SrCaN in P2/c, SL with (m, n) = (2, 2) | optB88-vdW | volume: 26.4 Å³ per atom
3C-AlN | PET-OMAD-S (machine-learned potential) | volume: 10.5 Å³ per atom [experimental value: AlN (P63mc): volume = 10.43 Å³/atom (diffraction)]
SnGe in R-3m | r²SCAN | volume: 29.1 Å³ per atom
In$_{4}$AlGaSb$_{6}$ in P3m1, SL with (m, n) = (2, 2) | GGA-PBE | volume: 34.4 Å³ per atom
NiPdGeSi in Pm, SL with (m, n) = (1, 1) | PET-OMat-S (machine-learned potential) | volume: 14.4 Å³ per atom
NiSn in P6$_{3}$/mmc | optB88-vdW | volume: 17.5 Å³ per atom [experimental value: volume = 18.18 Å³/atom (diffraction)]
WMoSeSTe2 in P3m1, 1 + 1 superlattice | DFT-LDA | volume: 20.9 Å³ per atom
ordered MgS0.25Se0.25Te0.5 in P4mm, tetragonal | MACE-MPA-0 (machine-learned potential) | volume: 23.9 Å³ per atom